Formula & Symmetry & System & Theory & Remark & Result & experimental value \\
\hline
Ag1 Cl2 Na1 & #123 & - & PBEsol & - & lowest ω$_{opt}$(Γ) (< 0 if imaginary) 52.32 cm⁻¹; average high-frequency dielectric constant 3.999; long-wavelength index of refraction (isotropic average) 2.000; linear birefringence (e-ray index minus o-ray index) 0.007 & - \\
wurtzite aluminum antimonide & #186 & +2% biaxial strain in (10$\bar{1}$0), no Poisson relaxation & PBE & - & lowest ω$_{opt}$(Γ) (< 0 if imaginary) 50.67 cm⁻¹ & - \\
w-BN & P63mc & +2.4% uniaxial strain along [1-100] & GLLB-SC & - & hole eff. mass (directional harmonic avg.) 0.635 mₑ & - \\
In1 O2 S2 Ta1 & #65 & - & AM05 & doubtful & D(E) averaged from about 0.2 eV below to about 0.2 eV above E$_{F}$ 0.182 states/eV per atom & - \\
W2MoPd3Si3 & I4mm & - & r²SCAN & - & D(E) averaged from about 0.2 eV below to about 0.2 eV above E$_{F}$ 0.820 states/eV per atom & - \\
LiLa2RuO6 & P21/c & - & PBE & not the ground state & shortest Ru nearest-neighbour distance 1.968 Å; largest Ru–ligand distance in the first coordination shell 1.978 Å & - \\
Hf1 N5 Nb2 Zr2 & #71 & +1% (001) biaxial strain & PET-OMat-S (machine-learned potential) & - & total energy per atom referenced to zero strain 3.007 meV atom⁻¹; average in-plane stress (σ$_{xx}$ + σ$_{yy}$)/2 (tensile > 0) 4.144 GPa & - \\
MgZnSe2 & Cm & - & HSE06@PBE & - & theoretical E$_{gap}$ 2.83 eV & - \\
NbRuO4 & Cmmm & -0.5% biaxial strain in the (010) plane & r²SCAN & doubtful: the average over energy may be far from the value at the Fermi level itself, and can even change the other way & D(E) averaged from about 0.2 eV below to about 0.2 eV above E$_{F}$ 0.586 states/eV per atom & - \\
ZrTiO4 & Pmn21 & +2% uniaxial strain along [100] & PBE & - & V/N 19.4 A^3/atom & - \\
FePtPdNi & Cmmm & -0.75% biaxial strain in the (001) plane & PET-OMat-S (machine-learned potential) & - & V/N 13.5 A^3/atom & - \\
rhombohedral LAO & - & +1% (0001) biaxial strain & LDA & - & hole eff. mass (directional harmonic avg.) 1.074 mₑ; total energy per atom referenced to zero strain 2.713 meV atom⁻¹; average in-plane stress (σ$_{xx}$ + σ$_{yy}$)/2 (tensile > 0) 4.439 GPa & - \\
S1 Se9 Zr5 & #156 & - & PBEsol & doubtful: the gap is so narrow that the bands may be crossed or inverted & theoretical E$_{gap}$ 0.02 eV & - \\
Cl3 Cs2 I3 Sr2 & #115 & - & PBE & doubtful & hole eff. mass (directional harmonic avg.) 3.367 mₑ & - \\
LaTaO4 & I-4m2 & - & PBE & - & E$_{f}$ -3.15 eV per atom & - \\
CoCu2Al2 & R3m & +2% biaxial strain in the (0001) plane & PBEsol & - & magnetization M 0.21 μB/atom & - \\
Cl2 K5 P1 S4 & #38 & using the Ag$_{5}$PS$_{4}$Cl$_{2}$ cell parameters & PBEsol & without LO-TO splitting & maximum zone-center phonon frequency (no LO-TO splitting) 647 cm⁻¹ & - \\
rock-salt NaCl & Fm-3m & - & GW (G₀W₀@PBE) & - & theoretical E$_{gap}$ 7.84 eV & band gap 8.5 eV \\
Hf1 O9 Sr3 Zr2 & #164 & - & PBE & - & E$_{f}$ -3.31 eV per atom & - \\
Li1 O3 W1 & #221 & - & r2SCAN+D3(BJ) & - & D(E) averaged from about 0.2 eV below to about 0.2 eV above E$_{F}$ 0.195 states/eV per atom & - \\
rock-salt ScN & Fm-3m & - & LDA & - & bulk modulus K 221 GPa & bulk modulus 221 GPa (powder, synchrotron XRD in a diamond anvil cell to 53.9 GPa) \\
Sr2ZrSnO6 & Fm-3m & - & PBEsol & - & V/N 13.7 A^3/atom & - \\
LuTaSe4 & P-4m2 & - & PBE & without LO-TO splitting & maximum zone-center phonon frequency (no LO-TO splitting) 219 cm⁻¹ & - \\
Pt2 S1 Se3 & - & atomically thin sheet & r²SCAN & - & theoretical E$_{gap}$ 1.55 eV & - \\
GaTaO4 & P3121 & - & TPSS & doubtful: it includes the strain energy of another functional's geometry & E$_{f}$ -2.32 eV per atom & - \\
Nb3 O8 Ta1 & #12 & at 5 gigapascals & PBEsol & - & theoretical E$_{gap}$ 0.00 eV & - \\
germanium carbide & - & atomically thin sheet, uniaxial strain of +0.8% parallel to the shortest primitive vector & GFN1-xTB (tight binding) & - & total energy per atom referenced to zero strain 1.071 meV atom⁻¹; 2D uniaxial stress σ (positive in tension) 0.922 N/m & - \\
Ca2 Cr1 F6 O1 & #9 & - & PBE+U & - & V/N 12.8 A^3/atom & - \\
Al8 La1 Zr1 & #12 & - & PBEsol & - & E$_{f}$ -0.19 eV per atom & - \\
Ga1 In1 P2 & #156 & ordering with P3m1 symmetry, 50% of pairs unlike & GFN1-xTB (tight binding) & - & E − E(P3m1 order, 25% unlike pairs) -26.73 meV atom⁻¹ & - \\
BFN & #123 & - & MACE-MPA-0 (machine-learned potential) & not the ground state & bulk modulus K 138 GPa & - \\
Mg3ZnO4 & Pmmm & -3% uniaxial strain along [100] & HSE06@PBE & - & theoretical E$_{g}$^dir 5.444 eV & - \\